Computed values

Crystal	Symmetry	Case	Theory	Remark	Result	measured
Mo2Re2S3Te5	P3m1	-	DFT (PBEsol)	-	electronic density of states near the Fermi level (within about 0.4 eV) 0.457 states/eV per atom; maximum site-projected spin moment 0.000 μ_B	-
BaLi2GeSSe3	P1	-	BEEF-vdW	doubtful: it includes the strain energy of another functional's geometry	formation energy -1.23 eV per atom	-
RuF2I2	Cmmm	-	r2SCAN meta-GGA	doubtful: the result may have an error that comes from the set-up or the analysis	maximum site-projected spin moment 1.232 μ_B	-
2H-WTe2	-	-	HSE06 hybrid DFT	-	photon energy at which the absorption coefficient reaches 10 μm⁻¹ 1.723 eV; optical reflectivity at a wavelength of 589 nm 40.81 %; 589 nm refractive index 4.349; extinction coefficient at 589 nm 0.883; 193 nm refractive index 1.609; extinction coefficient at 193 nm 2.523	-
In2CuMnS4	Pmm2	-	r2SCAN meta-GGA	-	total magnetic moment per atom 0.54 μB/atom	-
TiW3C2N2	P3m1	-	PET-OMat-S (machine-learned potential)	-	G_Hill 204.9 GPa; isotropic Young's modulus in the Voigt–Reuss–Hill (VRH) scheme 508.5 GPa; elastic stiffness constant C11 585.0 GPa; elastic stiffness constant C12 194.1 GPa; elastic stiffness constant C13 171.1 GPa; elastic stiffness constant C33 708.5 GPa	-
PbHg3S3Te	R3m	-	DFT (PBEsol)	-	volume 29.2 Å³/atom	-
SbInF6	R-3	-	DFT (PBEsol)	-	computed energy gap 2.92 eV	-
TaPt3	Pm-3m	-	r2SCAN meta-GGA	-	electronic density of states near the Fermi level (within about 0.2 eV) 1.220 states/eV per atom; mean Fermi velocity ⟨vF⟩ 2.623 10⁵ m/s; G_Hill 72.30 GPa; isotropic Young's modulus in the Voigt–Reuss–Hill (VRH) scheme 199.9 GPa; elastic stiffness constant C11 388.1 GPa; elastic stiffness constant C12 231.7 GPa	-
WZr2S4Se2	P-6m2	-	GFN1-xTB (tight binding)	doubtful: it relaxed to a cell whose proportions differ from the given one's by over 8%	volume 20.6 Å³/atom	-
CdTe	P42/mnm	-	DFT (PBEsol)	-	volume 35.7 Å³/atom	CdTe (F-43m): volume 34.01 Å³/atom (diffraction)
LaAu2GaO4	C2/m	-	optPBE-vdW	-	volume 16.2 Å³/atom	-
LaPtGe	P6_3/mmc	-	r2SCAN meta-GGA	-	volume 23.0 Å³/atom	-
NaBiHf2O6	C2/m	-	HSE06 hybrid DFT	-	computed minimum direct band gap 4.400 eV; direction-averaged hole mass mh (harmonic mean) 1.708 m₀	-
TiWAl10	P312	-	PET-OMat-S (machine-learned potential)	-	lowest Γ-point phonon frequency excluding acoustic modes (imaginary reported as negative) 135.3 1/cm	-
CBr4N2S3	Pna21	at 1 GPa	HSE06+D3(BJ)	-	computed energy gap 2.21 eV	-
NbW2Mo4	C2/m	-0.8% uniaxial strain along [001]	DFT (PBEsol)	doubtful	E(ε) − E(0) 1.061 meV atom⁻¹	-
Cu2NiSn	P4/mmm	-4.5% uniaxial strain along [110]	r2SCAN meta-GGA	without LO-TO splitting	ω_max(Γ) 270 1/cm	-
Ni3Si	Fm-3m	-	r2SCAN meta-GGA	-	volume 10.5 Å³/atom	-
Zr2MnIr2RuAl2	P-4m2	-	HSE03	-	computed energy gap 0.00 eV	-
MgAuSb	F-43m	-	r2SCAN meta-GGA	-	lattice parameter a 6.473 Å; density ρ 8.402 g/cm^3; mean NN distance 2.803 Å; d_min(Au–first shell) 2.803 Å; first-shell Au bond distance (max.) 2.803 Å	-
TaWRh4Ni2	C2	-	GAM	doubtful: it includes the strain energy of another functional's geometry	formation energy -0.27 eV per atom	-
MgV2O5	Cmcm	+3.38% shear strain between [001] and [100]	HLE17	-	computed energy gap 1.64 eV	-
Ag3GaTe4	I-42m	-	DFT (PBEsol)	-	volume 29.8 Å³/atom	-
Cs2H2Te	C2/c	+1% biaxial strain in the (010) plane	MS-PBEl	-	E(ε) − E(0) 0.351 meV atom⁻¹; mean biaxial stress (tension positive) 0.069 GPa	-
MnPd4CuGa2	P4/mmm	at 3 GPa	v2-sregTM	-	total magnetic moment per atom 0.00 μB/atom	-
NbSeBr2	C2	-	MACE-MPA-0+D3(BJ) (machine-learned potential)	doubtful: it relaxed to a cell whose proportions differ from the given one's by over 8%	K0 34 GPa	-
Hf4SnS7Se3	P3m1	+2.4% uniaxial strain along [11-20], other dimensions held	rev-vdW-DF2	-	computed energy gap 0.38 eV	-
La3TiSb5	P6_3/mcm	-3% uniaxial strain along [11-20]	r2SCAN meta-GGA	doubtful	electronic density of states near the Fermi level (within about 0.4 eV) 0.378 states/eV per atom	-
Fe2Rh5Pt	I4/mmm	+3% biaxial strain in the (001) plane	DFT (PBEsol)	-	volume 13.8 Å³/atom	-
CaHfN2	Pmmn	-	DFT (PBEsol)	-	volume 15.4 Å³/atom	-
D019 Ni3Sn	-	at 8 GPa	OFR2	-	electronic density of states near the Fermi level (within about 0.2 eV) 0.561 states/eV per atom	-